Computed values

formula	symmetry	measured	functional	volume [Å³/atom]
Ba3Ru2Sn7 intermetallic	No. 65	-	r2SCAN	28.7
CaTi2O(PO4)2	Pnma	-	r2SCAN+U	12.4
C3H10N2O2	Pna21	volume 8.78 Å³/atom (100 K, diffraction)	r2SCAN+rVV10	8.4
C6H16N2O6	No. 4	volume 8.25 Å³/atom (293 K, diffraction)	r2SCAN+rVV10	8.0
rubidium potassium aluminum bromide (RbKAl2Br8)	No. 148	-	r2SCAN+rVV10	34.0
Hf2TaPd intermetallic	No. 123	-	r2SCAN	18.9
MnGeO2	P21	-	r2SCAN+U+rVV10	13.0
MnIn2Cl2F2	No. 12	-	r2SCAN+U+rVV10	21.4